DFT results

1. HfMoSe₂Te₂, isolated sheet: DFT (PBE) DOS near EF (about ±0.2 eV) 0.580 states/eV per atom, DOS spin polarization near EF -15.21 %, highest spin magnetic moment among all atomic sites 0.267 Bohr magnetons
2. BaPbZr₂O₆ in #25, -1.5% biaxial strain in the (001) plane: DFT-LDA E_strained − E_unstrained 5.949 meV atom⁻¹, average in-plane stress (σxx + σyy)/2 (tensile > 0) -4.307 GPa
3. Ir3Co5 in Cmm2: PET-OMat-S (machine-learned potential) (remark: without LO-TO splitting) highest-frequency Γ mode without LO–TO splitting 230 1/cm
4. Cd2WGeO6 in R3: DFT-LDA theoretical smallest valence-to-conduction band gap at the same k-point 1.499 eV
5. Na2SnTeO6 in R-3: PET-OMat-S+D3(BJ) (machine-learned potential) (remark: without LO-TO splitting) highest-frequency Γ mode without LO–TO splitting 773 1/cm
6. griceite (LiF), +0.5% uniaxial strain along [001]: GW (G0W0@PBE) theoretical E_gap 13.27 eV; vs expt.: unstrained LiF (Fm-3m): band gap 14.0 eV (approximate value)
7. TaNb5N6 in P-6m2: optB88-vdW theoretical E_gap 0.00 eV
8. tetragonal PtS: DFT-LDA lowest optical-branch frequency at the BZ center (negative for an imaginary mode) 108.5 1/cm
9. hexagonal BaTiS₃ in #194: DFT (PBE) mean atomic volume 23.5 Å³ per atom; vs expt.: volume 22.92 Å³/atom (diffraction)
10. SnZrS₂ in #166, at 0.5 GPa: DFT-LDA DOS near EF (about ±0.2 eV) 0.546 states/eV per atom, Fermi-surface average of vF 5.656 10⁵ m/s
11. Ca₂CdCrO₅ in #9: PBE+U mean atomic volume 14.8 Å³ per atom
12. Na₂PtO₂ in #71: DFT (PBE) total (electronic + ionic) dielectric constant 9.3
13. Li₂CaSi in #123, P4/mmm order with 33% unlike pairs: TPSS (remark: doubtful) DOS near EF (about ±0.4 eV) 0.515 states/eV per atom
14. Ta₆C₂N in #149, -1.5% biaxial strain in the (0001) plane: DFT (PBE) theoretical E_gap 0.00 eV
15. PtAu in #123, -0.5% biaxial strain in the (110) plane: DFT (PBEsol) theoretical E_gap 0.00 eV; vs expt.: unstrained Au0.5Pt0.5 (alloy): band gap 0 eV (metallic, no gap)
16. In₂Te₃, isolated sheet: DFT (PBE) DOS near EF (about ±0.2 eV) 0.376 states/eV per atom